Calculated properties

With LDA, we obtain for Au3Sn [Pm-3m, #221] a volume of 18.2 Å3/atom.

Calculations on HfGeO4 [Cmmm] (-3% biaxial strain in the (001) plane) with SevenNet-l3i5 (machine-learned potential) (remark: without LO-TO splitting) yield a highest-frequency Γ mode without LO–TO splitting of 826 cm-1.

Calculations on BST50 [Pm, #6] (biaxially strained by +1.2% in the (001) plane) with GGA-PBE yield a volume of 13.0 Å3/atom.

With GGA-PBEsol, we obtain for Ge3Sn [P-4m2] a mass per unit volume of 5.445 g/cm3, an average distance from each atom to its closest neighbor of 2.526 Å, a lattice parameter along the a axis of 4.165 Å, a lattice parameter c of 5.917 Å and a mean bond length between the Sn site and its 4 nearest neighbours of 2.617 Å.

With r²SCAN, we obtain for CdAlTlTe4 [I-4, #82] a hole effective mass (harmonic mean over directions) of 0.248 m0.

Calculations on Al5InN4As2 [Cm, #8] ([001] axis strained uniaxially by -1.2%) with GGA-PBEsol yield a maximum first-shell In–neighbour separation r_max of 2.174 Å and a ⟨ε⊥⟩ of 0.488 %.

With SevenNet-0 (machine-learned potential), we obtain for willemite-II silicon nitride (under an applied pressure of 4 GPa) a volume of 9.6 Å3/atom. As measured, Si3N4 (P63/m) at ambient pressure has a volume of 10.40 Å³/atom (295 K, diffraction).

With rSCAN, we obtain for alpha-NaVO2 (remark: not the ground state) a maximum atom-resolved spin moment of 1.844 Bohr magnetons. In experiments on NaVO2 (C2/m), the ordered moment is 0.98 μB (powder, for V).

With r²SCAN, we obtain for NaNi2O3 [C2/m, #12] a maximum atom-resolved spin moment of 1.500 Bohr magnetons.

With r2SCAN+SOC, we obtain for Ti3AlGe [Pm-3m, #221] (remark: doubtful: it includes the strain energy of another functional's geometry) a formation energy per atom of 0.25 eV per atom.

With PET-OMAD-S (machine-learned potential), we obtain for NaCdSb [P4/nmm, #129] an incompressibility of 29 GPa.

Calculations on AgSbSn2O6 [R3, #146] with GGA-PBE yield a me* of 0.40 m0.

Calculations on HgZn2S2Se [P3m1, #156] with GGA-PBE yield a lattice parameter along the a axis of 4.003 Å, a lattice parameter c of 20.22 Å, a mass per unit volume of 5.614 g/cm3 and an average distance from each atom to its closest neighbor of 2.441 Å.

With HSE, we obtain for AlN [Fm-3m] a theoretical bandgap of 5.80 eV. As measured, AlN (P63mc) has a band gap of 6.28 eV.

With GGA-PBE, we obtain for β-lithium sulfate ([010] axis strained uniaxially by -2%) a theoretical smallest direct gap of 6.164 eV.

With r²SCAN, we obtain for In2Al3PAs4 [Cm, #8] a me* of 0.11 m0.

Calculations on Ca2SnTiO6 [Amm2, #38] with SevenNet-l3i5 (machine-learned potential) (remark: without LO-TO splitting) yield a highest-frequency Γ mode without LO–TO splitting of 763 cm-1.

Calculations on VNbSi4 [C2/m, #12] with SevenNet-0 (machine-learned potential) yield a min. optical phonon freq. at Γ (imag. as negative) of 133.8 cm-1.

With GGA-PBEsol, we obtain for ScInAl2O6 [R3, #146] (biaxially strained by -1% in the (10-10) plane) a total energy per atom referenced to zero strain of 2.196 meV/atom and a mean in-plane stress σ∥ (positive = tensile) of -3.206 GPa.

Calculations on Bi2IrMnO6 [P4mm, #99] with revPBE yield a DOS within ~0.2 eV of EF of 0.363 states/eV per atom, a spin polarization near EF of 22.22 % and a maximum atom-resolved spin moment of 3.446 Bohr magnetons.

With r²SCAN, we obtain for wurtzite indium nitride [P6_3mc, #186] a volume of 15.6 Å3/atom. Measurements on it find a volume of 15.39 Å³/atom (diffraction).

With r²SCAN, we obtain for ZrPdNi2Si4 [Pm, #6] (biaxially strained by +3% in the (001) plane) a volume of 14.4 Å3/atom.

Calculations on TiVO4 [Pnc2, #30] (biaxially strained by -1.2% in the (100) plane) with GGA-PBEsol yield a lattice parameter along the a axis of 4.907 Å, a lattice parameter b of 4.424 Å, a lattice parameter c of 5.374 Å, a mass per unit volume of 4.635 g/cm3, an average distance from each atom to its closest neighbor of 1.857 Å and a shortest V–X distance (X in the first shell) of 1.850 Å.

Calculations on bismuth tantalate [I4_1/a, #88] with GGA-PBE yield a volume of 13.9 Å3/atom. Experiment gives BiTaO4 (Pnna) a volume of 13.72 Å³/atom (diffraction).